Calculated properties

Within PBEsol, Pt2Mo-type VNi2 (Immm) (+4.5% uniaxial deformation along [100]) is found to have a distance from vanadium to the furthest atom in its first coordination sphere of 2.610 angstrom and a ⟨ε_⊥⟩ of -1.594 %. Within PBE, orthorhombic VNbO4 (Cmmm) is found to have a heat of formation of -2.5 eV per atom. Within PBEsol, ScAlN2 (R-3m) (at 12 GPa) is found to have a unit cell dimension a of 2.986 angstrom, a lattice parameter c of 14.47 angstrom, a crystallographic density D_x of 4.456 g/cm^3 and an average nearest-neighbor distance of 2.077 angstrom. Within SevenNet-0+D3(BJ) (machine-learned potential), t-tellurium (+1.5% biaxial strain parallel to (10-10)) (remark: doubtful; without LO-TO splitting) is found to have a highest-frequency Γ mode without LO–TO splitting of 121 cm-1. When unstrained Te (trigonal, P3121) is measured, the highest zone-centre phonon is 140 cm⁻¹ (300 K, Raman scattering). Rb6NiO4 (P63mc) was studied in r2SCAN, where its largest on-site spin moment equals 1.620 Bohr magnetons. double perovskite BYNO (-4.5% uniaxial deformation along [111]) was studied in HSE06, where its calculated minimum direct band gap equals 4.207 eV. When unstrained Ba2YNbO6 (Fm-3m) is measured, the band gap is 3.8 eV (powder, diffuse reflectance). Within GW (G0W0 from LDA), monoclinic SnSSe (Cc) (+1.6% uniaxial deformation along [010]) is found to have a calculated minimum direct band gap of 2.486 eV. monoclinic Pt3Pd4NiSi8 (Pm) (-3% uniaxial deformation along [100]) was studied in WC, where its density of states within about 0.4 eV of the Fermi energy equals 0.263 states/eV per atom.